compound  symmetry  case  method  remark  result  experiment
bare amorphous Al2O3  -  reaction MoF6 → MoF5* + F*, 1.11 nm² cell, gas at 10 Pa  transition-state theory on optB88-vdW//r²SCAN+rVV10  r2SCAN+rVV10 missed its lab check on sticking probabilities; a higher saddle may lie on the way; one patch of a glass that a learned potential made; the adsorbed molecule has a nearly broken bond; the product can fall back, so it assumes a further step that takes 1 s  base-10 logarithm of the per-site net rate in s⁻¹ at 150 °C, assuming no competing reactions 2.7; base-10 logarithm of the per-site net rate in s⁻¹ at 250 °C, assuming no competing reactions 2.5; base-10 logarithm of the per-site net rate in s⁻¹ at 350 °C, assuming no competing reactions 2.3; base-10 logarithm of the per-site net rate in s⁻¹ at 450 °C, assuming no competing reactions 2.2  -
hydroxylated m-HfO$_{2}$($\bar{1}$11) with 2.3 terminal and 2.3 bridging OH groups per nm²  -  band of the bend of OH bonded to Hf (one mode per cell) at the reacting site before the step O-H* + SiMe3Cl → O-SiMe3* + HCl, lateral cell size 1.3 nm²  PBEsol  such values missed their lab check in r2SCAN+rVV10  wave number (harmonic) 685 cm⁻¹  -
LaPd$_{2}$Si$_{2}$  I4/mmm  -  r2SCAN  -  unit cell dimension a 4.294 Å; length of lattice vector c 9.924 Å  a = 4.284, c = 9.862 Å (ThCr2Si2-type tetragonal, powder X-ray diffraction)
gas-phase dissociative ionization e⁻ + nPrCOOH → CH2C(O)OH + C2H5⁺ + 2 e⁻  -  parent molecule: butyric acid  PBE0-D3(BJ)//ωB97X-D3(BJ)  -  minimum energy thermochemically required for the reaction at 0 K 11.64 eV  -
aqueous cleavage of the Si-N bond of SiCl(OH)2-NHSiH3 (a cluster model of nitride with leftover Cl) by H3PO4  -  associative pathway, 3 additional explicit waters, etchant concentration 1 mol/L  PBE0-D3(BJ)/SMD//B3LYP-D4  this method missed its lab check; the change with temperature is unreliable; ωB97M-V's Si-N barriers are far below those from measured etch rates  log10(k$_{Eyring}$/s⁻¹) per bond at 80 °C with 1 mol/L etchant 5.0; log10(k$_{Eyring}$/s⁻¹) per bond at 160 °C with 1 mol/L etchant 4.4  -
CH$_{3}$CHCHC on Al-terminated θ-CuAl$_{2}$(001)  -  -  r²SCAN+rVV10//rev-vdW-DF2  the same calculation in rev-vdW-DF2 missed its lab check  formation energy relative to CH$_{4}$(g) and H$_{2}$(g) 4.11 eV  -
indium gallium zinc oxide  R3m  interstitial lithium atom  HSE06  -  nearest-neighbour Li–O distance, charge state +1 1.98 Å  -
interstitial H at the interface between SiO$_{2}$ and Si$_{0.75}$Ge$_{0.25}$(001) strained to the Si lattice  -  distance to interface 2 = 1.9 Å, in a-SiO$_{2}$, CN(O) = 1 at q = +1, CN(Si) = 1 at q = -1  HSE06  one site in one model; a metastable level; a lower state of another sort isn't counted; the H stays a proton, with its electrons on the stack's own atoms; its depth differs with its charge; this method missed its lab check; includes rebonding  configuration-coordinate difference ΔQ between the 0 and -1 charge states 9.5 amu^½ Å  -
gallium antimonide  F$\bar{4}$3m  N solute atom at an Sb lattice site, coherent TB on (111),, rotation-type twin, total supercell charge 0  HSE06 on r²SCAN geometries  not checked against measurements  segregation energy at the site closest to the fault plane (negative = bound) 0.007 eV; E$_{seg}$ at the most stable site near the fault, negative for binding -0.002 eV  -
rutile-type TiO$_{2}$ with 2 Sc on the Ti sublattice and 2 Cl on the O sublattice per 8-formula-unit cell  -  lowest arrangement found, stress-free, space group Imma  DD-PBE0 on r²SCAN+rVV10 geometries  not checked against measurements  computed band gap 3.5 eV  -
gallium nitride  P6$_{3}$mc  Ga-site Mn at a c-type TSD, pure screw, b = [0001] along its own line, minimum-energy core found, single defect in a cell 10.4 Å long along the line  HSE06 on r²SCAN geometries  not checked against measurements  (0/-1) transition level above the bulk valence band maximum for the defect in bulk material 1.62 eV  -
normal-density amorphous SiO$_{2}$ generated by bond switching  -  one H2O molecule, site of lowest insertion energy in one supercell, nearest atom of the unperturbed glass 2.93 Å from its center, tightest contact H–O 2.04 Å  r²SCAN+rVV10  not checked against measurements; the glass is a bond-switching model  solution energy E$_{sol}$ (gas-phase reference, negative = bound) -0.57 eV; zero-point vibrational energy (ZPVE) correction to the solution energy 0.08 eV  -
gas-phase reaction Ti(OMe)3(SMe) → Ti(OMe)3 + SMe  -  -  PBE0-D3(BJ)  -  d(Ti-S) to the leaving ligand in the reactant 2.310 Å; Σ(Wiberg-Mayer bond orders) to the leaving ligand 0.95; relaxed force constant of the breaking bond 187 N/m; Σq_Bader over the atoms of the leaving ligand, reactant state -0.53 e; unrelaxed electronic dissociation energy 326 kJ/mol  -
the reaction SiI3N(CH3)2* → N(CH3)2* + SiI3* on Si-terminated C49-TiSi2(021) (axes a < c < b)  -  -  harmonic transition-state theory on rev-vdW-DF2  this method missed its lab check on barriers; only an estimate, as no saddle converged  log₁₀ of the forward rate constant k$_{f}$ (s⁻¹) at 200 °C -0.9; log₁₀ of the forward rate constant k$_{f}$ (s⁻¹) at 300 °C 1.5; log₁₀ of the forward rate constant k$_{f}$ (s⁻¹) at 400 °C 3.2; log10 of the reaction probability per gas-surface collision at 300 °C -9.6  -
gas-phase dissociative electron attachment e⁻ + NHEt → CH2=NH + CH3⁻  -  parent molecule: ethylaminyl radical  B2GP-PLYP-D3(BJ)//ωB97X-D3(BJ)  not checked against measurements  minimum energy thermochemically required for the reaction at 0 K 0.88 eV  -
YCl$_{3}$ + Si$_{2}$H$_{6}$ → Y(SiH$_{3}$)Cl$_{2}$ + SiH$_{3}$Cl (silylation, gas phase)  -  -  transition-state theory with Eckart tunneling on CCSD(T)//ωB97X-D3(BJ)  not checked against measurements; its basis overbinds saddles with such heavy atoms, so the barrier is probably too low  decadic logarithm of the reaction rate constant in cm³ per molecule per second at 100 °C in the high-pressure limit -28.9; decadic logarithm of the reaction rate constant in cm³ per molecule per second at 200 °C in the high-pressure limit -25.7; decadic logarithm of the reaction rate constant in cm³ per molecule per second at 300 °C in the high-pressure limit -23.7; decadic logarithm of the reaction rate constant in cm³ per molecule per second at 400 °C in the high-pressure limit -22.2  -
uncovered Ru(0001) surface  -  etch step NF3(g) → F (on 2 Ru) + 2 F (each on 3 Ru) + N (on 1 Ru) (NF3 breaking its N-F bond), lateral cell area of 1.01 nm²  r²SCAN+rVV10  not checked against measurements  ΔE$_{ads}$ before reaction (negative if bound) -0.63 eV; reaction energy relative to the separated reactants -7.36 eV  -
vacancy-compensated Ba-doped HfO$_{2}$ in the antipolar Pbca structure, 3.12% Ba on cation sites, 1.56% V_O on O sites  -  -2% biaxial strain relative to the polar phase's (111) plane, lowest-energy orientation for this phase, one Hf$_{31}$BaO$_{63}$ SQS cell  r²SCAN+rVV10  not checked against measurements  relative energy with respect to the ferroelectric Pca2_1 film -32.4 meV per formula unit  -
clean TiN(100)  -  C atom (bonded to 3 H and N; one of 6 alike) of intact adsorbed HfCp(NMe2)3, adsorbate coverage of 0.86 per nm²  RPBE ΔSCF on r²SCAN+rVV10 geometries  not checked against measurements; the hole is probably overscreened in this small cell  ΔBE(C 1s) vs. C bonded to 3 H and N in HfCp(NMe2)3(g) (adsorbate-free surface work function added) -1.97 eV  -
amorphous In-Zn oxide (In:Zn = 5:1)  -  H on metal at an O vacancy holding two H (charge 0)  r2SCAN  such values missed their lab check, which had only other elements; a learned potential made the glass  average absolute value of C_Q(²H) across 4 sites 0.040 MHz; minimum magnitude of the ²H quadrupolar coupling constant C_Q over 4 sites 0.026 MHz; ²H C_Q magnitude (max. of 4 sites) 0.051 MHz; 1σ dispersion in the magnitude of C_Q (e²qQ/h) for ²H over 4 sites 0.011 MHz  -
perovskite polymorph of CaTiO$_{3}$  -  biaxially strained (110) film, ε = 0%, space group P$\bar{1}$  PBEsol  not checked against measurements  energy of the strained cell relative to the stress-free cell 2.9 meV per formula unit; mean in-plane stress σ$_{∥}$ (tension positive) -0.2 GPa  -
gas-phase insertion reaction of SiF$_{2}$ with MoO$_{2}$F$_{2}$ giving MoO$_{2}$(SiF$_{3}$)F  -  -  ωB97M-V//ωB97X-D3(BJ)  this method missed its lab check on transition metals' reaction enthalpies; a species has a lower, rearranged form  heat of reaction ΔH at 298 K -145.9 kJ/mol; ΔG of reaction at 100 °C and 1 bar -87.1 kJ/mol; ΔG of reaction at 200 °C and 1 bar -70.5 kJ/mol; ΔG of reaction at 300 °C and 1 bar -53.9 kJ/mol; ΔG of reaction at 400 °C and 1 bar -37.4 kJ/mol  -
single Ru adatom on diamond(111), with one H on each top C atom  -  -  r²SCAN+rVV10  -  adatom–H bond length (shortest) at the lowest-barrier diffusion transition state 1.58 Å; saddle-point height over the outermost atom of the clean surface, lowest-energy hopping path 0.66 Å; atoms-in-molecules (AIM) charge at the saddle point of the minimum-barrier hop 0.43 e; absolute Hirshfeld spin moment of the adatom at the saddle point of the easiest hop 0.00 μB  -
gaseous NbI⁻  -  anion of: niobium monoiodide  ωB97M-V//ωB97X-D3(BJ)  a ground state's spin is unsure  spin multiplicity of the ground state 6  -